{"formula": "CdPd2Ag", "sg": "Fm-3m", "xc": "DFT (PBEsol)", "mean atomic volume [Å^3/atom]": 16.0}
{"formula": "GeC2P4", "sg": "Pn-3m, #224", "xc": "PET-OMat-S (machine-learned potential)", "mean atomic volume [Å^3/atom]": 66.9}
{"formula": "MgAl2O4", "sg": "R3m", "case": "-3.6% uniaxial strain along [11-20]", "xc": "HSE06 hybrid DFT", "mean atomic volume [Å^3/atom]": 9.2, "expt.": "unstrained MgAl2O4 (Fd-3m): volume 9.45 Å³/atom (diffraction)"}
{"formula": "RbCrSe2", "sg": "C2/c", "xc": "SevenNet-0 (machine-learned potential)", "mean atomic volume [Å^3/atom]": 33.1}
{"formula": "Hf2Rh", "sg": "I4/mmm", "xc": "BEEF-vdW", "mean atomic volume [Å^3/atom]": 18.9}
{"formula": "SbF3", "sg": "Ama2, #40", "xc": "PET-OMat-S+D3(BJ) (machine-learned potential)", "mean atomic volume [Å^3/atom]": 16.1, "expt.": "volume 16.76 Å³/atom (diffraction)"}
{"formula": "CdAg7", "sg": "Fm-3m, #225", "xc": "r2SCAN+rVV10", "mean atomic volume [Å^3/atom]": 17.2}
{"formula": "NiPt6Co2Fe3", "sg": "Amm2, #38", "case": "at 4.5 GPa", "xc": "EAM (force field)", "mean atomic volume [Å^3/atom]": 12.5}
{"formula": "Ru2CuAg3", "sg": "Amm2, #38", "xc": "r2SCAN meta-GGA", "mean atomic volume [Å^3/atom]": 15.5}
{"formula": "Pd2SeS3", "sg": "P21", "xc": "rVV10", "mean atomic volume [Å^3/atom]": 20.5}
{"formula": "PtN2", "sg": "Pa-3, #205", "xc": "N12", "mean atomic volume [Å^3/atom]": 9.2}
{"formula": "CePt", "sg": "Cmcm", "case": "+3.6% uniaxial strain along [100]", "xc": "DFT (PBEsol)", "mean atomic volume [Å^3/atom]": 22.6, "expt.": "unstrained CePt (Cmcm): volume 23.78 Å³/atom (diffraction)"}
{"formula": "C6H8Al2O4", "sg": "P-1, #2", "xc": "PET-OMat-S+D3(BJ) (machine-learned potential)", "mean atomic volume [Å^3/atom]": 9.5}
{"formula": "CoMn2TiO6", "sg": "R3", "xc": "DFT (PBEsol)", "mean atomic volume [Å^3/atom]": 9.6}
{"formula": "ordered Zr0.5Ti0.5Ir2Cu", "sg": "P4/mmm, #123", "case": "+1% biaxial strain in the (100) plane", "xc": "r2SCAN meta-GGA", "mean atomic volume [Å^3/atom]": 14.6}
{"formula": "UGe3", "sg": "Pm-3m, #221", "xc": "DFT (PBEsol)", "mean atomic volume [Å^3/atom]": 17.8, "expt.": "volume 18.60 Å³/atom (diffraction)"}
{"formula": "PbZnMg", "sg": "P63/mmc, #194", "xc": "DFT (PBEsol)", "mean atomic volume [Å^3/atom]": 21.8}
{"formula": "TaCrSr2O6", "sg": "P4/mbm, #127", "case": "spins alternating (100) planes", "xc": "r2SCAN meta-GGA", "mean atomic volume [Å^3/atom]": 12.3}
{"formula": "TiLi2Ag2S4", "sg": "I-42m, #121", "case": "+2% uniaxial strain along [001]", "xc": "r2SCAN meta-GGA", "mean atomic volume [Å^3/atom]": 21.2}
{"formula": "Au4Zn4Ge", "sg": "I4/mmm", "xc": "DFT-LDA", "mean atomic volume [Å^3/atom]": 15.3}
{"formula": "Nb2C", "sg": "P-3m1, #164", "case": "-1% biaxial strain in the (11-20) plane", "xc": "MACE-MPA-0 (machine-learned potential)", "mean atomic volume [Å^3/atom]": 13.9}
{"formula": "Ti2S3Te", "sg": "P3m1", "case": "at 2 GPa", "xc": "HSE06+D3(BJ)", "mean atomic volume [Å^3/atom]": 18.8}
{"formula": "NiCo3Ir", "sg": "Imm2, #44", "case": "-2% biaxial strain in the (010) plane", "xc": "rVV10", "mean atomic volume [Å^3/atom]": 11.7}
{"formula": "Sn6CO2", "sg": "P-31m", "xc": "PET-MAD-S 1.6 (machine-learned potential)", "remark": "doubtful: it relaxed to a cell whose proportions differ from the given one's by over 8%", "mean atomic volume [Å^3/atom]": 20.0}